Q: What does PBEsol give for CaY2S3O (Cm)?
A: The transverse speed of sound in a polycrystal is 3.281 km/s and the elastic Debye temperature is 385.9 K.

Q: What does RPA@r2SCAN give for intermetallic Ta2Ni (Fmmm)?
A: The formation energy is -0.08 eV per atom.

Task: estimate the PBEsol result for intermetallic Nb2Mo4RuPt (Pmmm).
Answer: density of states within about 0.2 eV of the Fermi level 1.069 states/eV per atom, shear modulus (Hill average) 97.77 GPa, Young's modulus (Hill average) 261.3 GPa, Poisson's ratio (Hill average) 0.336, longitudinal speed of sound in a polycrystal 5.870 km/s and transverse speed of sound in a polycrystal 2.916 km/s

Q: What does r2SCAN+D4 give for CuAlBr4 (I-4)?
A: The calculated band gap is 2.92 eV.
Experiment gives CuAlBr4 (P-42c) an optical gap of 4.39 eV (powder, diffuse reflectance onset).

Q: What does PBEsol give for LiAgAl2Se3Te (P1)?
A: The mean electron effective mass is 0.19 electron masses.

Q: What does optB88-vdW give for WOF3 (Cmcm) (under biaxial strain of +0.8% in the (100) plane)?
A: The volume is 12.9 Å³ per atom.

Task: estimate the PBEsol result for IrAuCu2 (R3m) (on the lattice of NiAuCu2).
Answer: lowest optical phonon at the zone centre (negative if imaginary) 66.44 cm⁻¹

Task: estimate the HSE06 result for the sodium tin phosphide NaSnP (R3m).
Answer: volume 26.0 Å³ per atom

Q: What does AM05 give for intermetallic VIrRhZn (Imm2)?
A: The density of states within about 0.4 eV of the Fermi level is 0.719 states/eV per atom.

Q: What does HISS+SOC give for In2Al5As5Bi2 (R3m) (remark: doubtful: the gap is so narrow that the bands may be crossed or inverted)?
A: The calculated band gap is 0.12 eV.

Task: estimate the PBEsol result for intermetallic Hf4PtZn (P4/mmm).
Answer: density of states within about 0.2 eV of the Fermi level 0.659 states/eV per atom, shear modulus (Hill average) 57.57 GPa, Young's modulus (Hill average) 151.6 GPa, elastic constant C11 215.6 GPa, elastic constant C12 95.34 GPa and elastic constant C13 120.4 GPa

Task: estimate the CHGNet 0.3.0+D3(BJ) (machine-learned potential) result for ordered In1.5Al0.5S3 (Cm).
Answer: lowest optical phonon at the zone centre (negative if imaginary) -54.61 cm⁻¹

Q: What does TM give for In2Sb2S3Te3 (R-3m)?
A: The calculated band gap is 0.00 eV.

Task: estimate the HSE06 result for ZrNbGe2Sb2 (P4mm).
Answer: volume 19.8 Å³ per atom

Q: What does SCAN+rVV10 give for the thallium vanadium fluoride Tl2VF6 (Fm-3m) (remark: doubtful: the average over energy may be far from the value at the Fermi level itself, and can even change the other way)?
A: The density of states within about 0.2 eV of the Fermi level is 0.872 states/eV per atom.

Task: estimate the vdW-DF-cx result for the beryllium zinc sulfide BeZnS2 (I-42d).
Answer: hole mass (harmonic mean over directions) 0.595 m_e